A (1 0 0)-oriented surface of orthorhombic ordered W$_{0.5}$Mo$_{0.5}$ [Cmmm] (7.9 Å thin film) was studied in DFT (PBEsol), where its average nearest-neighbor distance equals 2.638 Å, its extent of the slab's atomic coordinates along the surface normal equals 6.018 Å and its shortest nearest-neighbor distance equals 2.604 Å.
hexagonal ordered In$_{0.5}$Ga$_{0.5}$S$_{0.5}$Se$_{0.5}$ [P6$_{3}$mc] was studied in MACE-MPA-0+D3(BJ) (machine-learned potential), where its lowest zone-center optical phonon frequency (negative if imaginary) equals 26.20 1/cm.
Within PET-OMat-S (machine-learned potential), orthorhombic AlSc$_{2}$N$_{3}$ [Cmcm] (remark: without LO-TO splitting) is found to have a highest optical phonon frequency at Γ of 646 1/cm.
LiP5 [Pna21] was studied in HSE06@PBE, where its calculated energy band gap equals 2.0 eV.
A neutral Nb vacancy in a sheet of NbSSe (36-atom cell, from the pure elements) was studied in DFT (PBEsol), where its defect formation enthalpy ΔH$_{f}$ equals 5.6 eV.
In the lab, bulk YOF (R-3m) shows a band gap of 7.2 eV (powder). Within HSE06@PBE, a (1 0 0)-oriented surface of tetragonal YOF (5.7 Å thin film) is found to have a calculated direct gap E$_{g}$,dir of 5.348 eV.
Within DFT (PBEsol), BaHfS3 [Pnma] is found to have a mean atomic volume of 24 A^3/atom.
tetragonal CuZrHf [I4mm] was studied in DFT (PBEsol), where its density of states within about 0.2 eV of the Fermi energy equals 0.536 states/eV per atom, its mean Fermi speed equals 4.077 10⁵ m/s, its shear modulus (VRH average) equals 55.00 GPa, its VRH Young's modulus equals 143.8 GPa, its C11 equals 202.1 GPa and its C12 equals 72.53 GPa.